First-principles data

In4BNP4 in No. 160 was studied in N12, where its volume equals 20.2 Å³/atom.
Ti2WAl2 in C2/m was studied in optB88-vdW (remark: doubtful: it includes the strain energy of another functional's geometry), where its formation energy equals -0.25 eV/atom.
Ba2GdSbO6 in P4/mmm (P4/mmm order with 67% unlike pairs) was studied in DD-r2SCANH, where its net magnetic moment equals 0.70 μB/atom.
Within MS-PBEl, KMn2S2 in No. 139 (remark: doubtful) is found to have a net magnetic moment of 0.83 μB/atom.
Within r2SCAN+D3(BJ), C2H2N6O4 in No. 14 (at 2 GPa) (remark: without LO-TO splitting) is found to have a highest zone-center phonon frequency of 3206 cm-1.
alpha-lead(IV) oxide in No. 60 was studied in PET-OMat-S (machine-learned potential), where its volume equals 14.4 Å³/atom. As measured, it has a volume of 13.49 Å³/atom (diffraction).
LuMn4Cu3O12 in Im-3 (on the lattice of LuV4Cu3O12) was studied in r²SCAN, where its net magnetic moment equals 0.80 μB/atom.
Within G0W0+BSE, ZrGeO4 in I-4m2 is found to have a binding energy of the lowest direct exciton of 0.681 eV, an energy of the lowest bright exciton of 4.726 eV and a refractive index at 589 nm with excitons of 2.034.
UCo2Ge2 in No. 139 was studied in OFR2 (remark: doubtful: the run may have ended in a false, metastable or unconverged electronic or spin state), where its density of states within about 0.2 eV of the Fermi level equals 0.879 states/eV per atom, its spin polarisation near the Fermi level equals 10.25 % and its largest spin moment on one atom equals 1.935 μB.
LaScOS2 in No. 129 was studied in HSE06, where its theoretical band gap equals 0.84 eV.
cubic lanthanum aluminum oxide (+2% biaxial strain in the (001) plane, other dimensions held) was studied in PBEsol+D3(BJ), where its energy relative to the unstrained cell equals 12.66 meV/atom and its mean in-plane stress, positive in tension equals 9.069 GPa.
Ru2Pt2PdMn2Ni in No. 12 (on the lattice of Fe2Pt2PdMn2Ni) was studied in r2SCAN+rVV10 (remark: doubtful), where its net magnetic moment equals 0.52 μB/atom.
8H-zinc(II) sulfide (+2.4% biaxial strain in the (11-20) plane) was studied in PBEsol, where its theoretical smallest direct gap equals 1.812 eV. Experiment gives unstrained ZnS (8H, P63mc) a band gap of 3.83 eV.
V3Zn in No. 221 was studied in WC, where its net magnetic moment equals 0.19 μB/atom.
Within HSEsol, TaZn7 in No. 225 is found to have a density of states within about 0.2 eV of the Fermi level of 0.178 states/eV per atom.
Within r²SCAN, Y2TaNbO8 in No. 3 is found to have a hole mass (harmonic mean over directions) of 1.821 m_e.
Within HSE06, PbMn2SeTe2 in No. 156 (remark: not the ground state) is found to have a theoretical band gap of 1.07 eV.
silver gallium diselenide in No. 156 was studied in HSE06, where its theoretical band gap equals 0.86 eV. In the lab, AgGaSe2 (chalcopyrite, I-42d) shows a band gap of 1.74 eV (direct).
CoAu7Si2 in No. 139 was studied in PBEsol, where its net magnetic moment equals 0.19 μB/atom.
Cd2Pb4I11Br in No. 6 was studied in rVV10, where its hole mass (harmonic mean over directions) equals 0.726 m_e, its shear modulus (Hill average) equals 7.44 GPa, its Young's modulus (Hill average) equals 19.60 GPa and its Poisson's ratio (Hill average) equals 0.318.
TiCoCu in I4mm (+0.8% biaxial strain in the (001) plane) was studied in r²SCAN, where its density of states within about 0.2 eV of the Fermi level equals 0.637 states/eV per atom, its mean Fermi velocity equals 2.575 10⁵ m/s, its spin polarisation near the Fermi level equals -47.12 %, its largest spin moment on one atom equals 1.283 μB, its energy relative to the unstrained cell equals 1.207 meV/atom and its mean in-plane stress, positive in tension equals 1.981 GPa.
AgC5N6H3 in No. 14 was studied in PBEsol (remark: without LO-TO splitting), where its highest zone-center phonon frequency equals 3071 cm-1.
Nb3AlN2 in No. 194 (-3% biaxial strain in the (0001) plane, other dimensions held) was studied in SevenNet-0 (machine-learned potential), where its energy relative to the unstrained cell equals 28.85 meV/atom and its mean in-plane stress, positive in tension equals -12.24 GPa.
C38H40Cl6N6O2S2 in No. 2 was studied in LDA (remark: doubtful: the cell isn't fully relaxed), where its volume equals 9.8 Å³/atom. Experimentally, it has a volume of 11.05 Å³/atom (173 K, diffraction).